AlP3O9 (P21/c): calculated and measured properties

### Volume
| source | value | notes |
|---|---|---|
| r2SCAN+rVV10 | 15.77 Å³/atom | calculated |
| expt. | 13.98 Å³/atom | 296 K, diffraction |